Pt3Pb2TeS [R3m] by PBE → mass density 11.54 g/cm^3, average nearest-neighbor distance 2.563 angstrom
orthorhombic In2B2AsSb3 [Imm2], pressure: 0.5 GPa by r2SCAN → mass density 6.178 g/cm^3, average nearest-neighbor distance 2.348 angstrom, avg. NN distance at the B site (6 neighbors) 2.689 angstrom
orthorhombic PbSnSSe [Pmm2], under +1.2% shear between [100] and [010] by PBE → average nearest-neighbor distance 2.900 angstrom, minimum first-shell distance around Sn 2.894 angstrom, largest Sn–ligand distance in the first coordination shell 3.162 angstrom
trigonal Ir3Co7 [P3m1], pressure: 5 GPa by rev-vdW-DF2 → calculated band gap 0.00 eV
monoclinic Al2PCl2Br [P2/m], under +1.5% shear between [001] and [010] by PET-OMat-S+D3(BJ) (machine-learned potential) → ΔE vs. the undeformed cell 0.171 meV/atom, τ 0.137 GPa
tetragonal Zr5SiN8 [I-4] by HSE06@PBE → calculated smallest valence-to-conduction band gap at the same k-point 2.552 eV
rocksalt MgS, +1.5% equibiaxial strain in (001) by PBE → volume per atom 18.2 Å^3/atom [experiment: unstrained MgS (Fm-3m): volume = 17.61 Å³/atom (diffraction)]
LaBC [I4mm] by PET-OMat-S (machine-learned potential) → formation energy 0.10 eV/atom
trigonal Cu2ZnSnO4 [P-3m1] by rigid-ion Morse (force field) → volume per atom 13.2 Å^3/atom
MoReSe4 [P-6m2] by PBE+D3(BJ) → density of states within about 0.2 eV of the Fermi energy 0.546 states/eV per atom
monoclinic In3GaP4 [Cm] by PET-OMat-S (machine-learned potential) → volume per atom 25.0 Å^3/atom
trigonal PdAu6Cu2Sn3 [P-3m1], pressure: 6 GPa by PET-OMat-S (machine-learned potential) → volume per atom 17.3 Å^3/atom
orthorhombic Fe2Co3Ni3 [Pmmm] by PET-OMat-S (machine-learned potential) → B0 181 GPa
PdAu [Imm2] by WC (remark: doubtful: it includes the strain energy of another functional's geometry) → energy relative to the ordered P4/nmm structure -24.87 meV/atom
orthorhombic TaSbO5 [Pmc21] by PBEsol → lowest zone-center optical phonon frequency (negative if imaginary) 22.94 1/cm
orthorhombic CrCoBr4 [Cmmm], pressure: 6 GPa by PBE → density of states within about 0.2 eV of the Fermi energy 0.535 states/eV per atom, spin polarization near EF 98.93 %, largest local spin magnetic moment μ_spin 2.807 Bohr magnetons